Calculated properties

Task: estimate the MACE-MPA-0 (machine-learned potential) result for HgCd2F6 (P-3m1) (+3% biaxial strain in the (0001) plane).
Answer: volume 14.6 Å³ per atom

Q: What does EAM (force field) give for Co6TaTi (P4/mmm)?
A: The volume is 12.5 Å³ per atom.

Q: What does PET-MAD-S 1.6+D3(BJ) (machine-learned potential) give for PbSrF4 (P4/nmm)?
A: The volume is 16.0 Å³ per atom.

Q: What does PBEsol give for SnGaV6 (Pm-3) (spins ferromagnetic)?
A: The volume is 13.9 Å³ per atom.

Task: estimate the PBE result for AlGaN2 (Pmn21) (at 4 GPa).
Answer: volume 11.2 Å³ per atom

Q: What does PET-OMat-S (machine-learned potential) give for GeSb2Te4 (I-4m2)?
A: The volume is 32.4 Å³ per atom.

Q: What does r2SCAN give for Sr3RbAsSe2 (P4/mmm) (-3% biaxial strain in the (001) plane)?
A: The volume is 35.1 Å³ per atom.

Q: What does r2SCAN give for MnO2 (P42nm) (+0.5% uniaxial strain along [110])?
A: The volume is 9.2 Å³ per atom.
In the lab, unstrained MnO2 (P42/mnm) shows a volume of 9.21 Å³/atom (diffraction).

Task: estimate the MACE-MPA-0 (machine-learned potential) result for SnZn2SiO6 (R3).
Answer: volume 10.6 Å³ per atom

Q: What does PET-OMAD-S+D3(BJ) (machine-learned potential) give for AlBN2 (P-3m1) (at 4.5 GPa)?
A: The volume is 10.7 Å³ per atom.

Q: What does PBEsol give for Ga4Ti5 (P63/mcm) (-0.8% biaxial strain in the (0001) plane)?
A: The volume is 15.4 Å³ per atom.
Measurements on unstrained Ga4Ti5 (P63/mcm) find a volume of 16.21 Å³/atom (diffraction).

Q: What does PET-OMat-S (machine-learned potential) give for TiZrSi2 (Pmmn) (at 8 GPa)?
A: The volume is 15.7 Å³ per atom.

Task: estimate the rigid-ion Morse (force field) result for ZrTi2Ba3O9 (Amm2) (remark: doubtful).
Answer: volume 13.5 Å³ per atom

Task: estimate the PBE result for AsSbO4 (Pnna).
Answer: volume 13.2 Å³ per atom
As measured, AsSbO4 (P21/m) has a volume of 14.65 Å³/atom (diffraction).

Q: What does Stillinger-Weber (force field) give for hexagonal CdTe?
A: The volume is 34.0 Å³ per atom.
Experiment gives CdTe (F-43m) a volume of 34.01 Å³/atom (diffraction).

Q: What does r2SCAN give for CuZnO2 (P4/mmm)?
A: The volume is 9.4 Å³ per atom.